First-principles data

Within DFT-r2SCAN, La<sub>4</sub>AuAl<sub>12</sub> (Im-3m) is found to have a compression modulus of 74 GPa.
La<sub>4</sub>IrAu (P2<sub>1</sub>/m) was studied in DFT-r2SCAN, where its La 5d projected DOS at the Fermi level (states/eV per La atom) equals 1.20, its La 4f projected DOS at the Fermi level (states/eV per La atom) equals 0.11, its Ir 5d projected DOS at the Fermi level (states/eV per Ir atom) equals 0.29 and its Au 5d projected DOS at the Fermi level (states/eV per Au atom) equals 0.081.
Within DFT-r2SCAN, HfPtGa (P-62c) is found to have an optical absorption per unit volume of a small spherical particle in water between 400 and 700 nm of 11 μm²/μm³ and an optical absorption per unit volume of a small spherical particle in water between 700 and 1350 nm of 3.0 μm²/μm³.
Within DFT-r2SCAN, Co<sub>2</sub>AgZn<sub>9</sub> (P4/mmm) is found to have a (ρλ)_max (worst transport axis) of 39.1 ×10⁻¹⁶ Ω m².
KVO<sub>3</sub> (P2<sub>1</sub>/m) was studied in DFT-HSE06, where its calculated smallest direct band-gap energy E<sub>g</sub>,dir equals 4.11 eV and its calculated band gap including spin-orbit coupling equals 4.08 eV. As measured, KVO3 (Pbcm) has a band gap of 3.1 eV (powder, 295 K, diffuse reflectance).
Within DFT-r2SCAN, ZnSiAsP (Cc) is found to have a hydrostatic pressure coefficient of the energy gap of -25.6 meV/GPa, a calculated ∂E<sub>g</sub>/∂(ln V) of 2.18 eV, a calculated volume deformation potential of the minimum direct band gap of 2.18 eV and a bulk modulus −V(∂P/∂V) of 85.1 GPa.
CaCuPuS<sub>3</sub> (Cmcm) was studied in DFT-r2SCAN, where its site-resolved magnetic moment (Pu) equals 4.72 μB.
Mn<sub>12</sub>Ge<sub>4</sub>N<sub>3</sub> (P4/m) was studied in DFT-r2SCAN, where its mean net atomic charge of Mn from Bader analysis equals 0.74 e, its mean net atomic charge of Ge from Bader analysis equals -0.98 e and its mean net atomic charge of N from Bader analysis equals -1.67 e.
SrCa<sub>7</sub>Mg<sub>5</sub> (Imm2) was studied in DFT-r2SCAN, where its electronic density of states at the Fermi level N(E<sub>F</sub>) equals 0.83 per eV per atom.
Within DFT-r2SCAN, NiPd<sub>6</sub>Sb<sub>2</sub> (R-3m) is found to have a calculated energy band gap of 0.00 eV.
Within DFT-r2SCAN, VCrPd<sub>14</sub> (P4/mmm) is found to have a volume of 14.7 Å^3/atom.
The 119Sn Mössbauer spectrum of pyrochlore Sm<sub>2</sub>Sn<sub>2</sub>O<sub>7</sub> was studied in DFT-r2SCAN, where its Sn IS vs. CaSnO<sub>3</sub> or SnO<sub>2</sub> equals 0.12 mm/s, its quadrupolar splitting for Sn equals -0.66 mm/s, its tin electric field gradient (V<sub>zz</sub>) equals 7.92 ×10²¹ V/m² and its η<sub>Q</sub>(Sn) equals 0.00.
Ba2ZnHfTe5 (Cmc21) was studied in r2SCAN+rVV10, where its energy spacing of the two uppermost valence bands equals 0.01 eV.
Within DFT-r2SCAN, Y<sub>3</sub>Sc (P6<sub>3</sub>/mmc) is found to have an ε<sub>2</sub>^inter(3 eV) of 9.6 and an ε<sub>2</sub>^inter(5 eV) of 4.5.
HfNiP (P6<sub>3</sub>/mmc) was studied in DFT-r2SCAN, where its volume equals 14.3 Å^3/atom.
Within DFT-r2SCAN, VRu<sub>4</sub>Ga<sub>3</sub> (I4/mmm) is found to have a lightness (L*) of 80, a color coordinate a* of 0.00, a CIELAB b* of 0.00 and a CIELAB chroma C* of 0.00.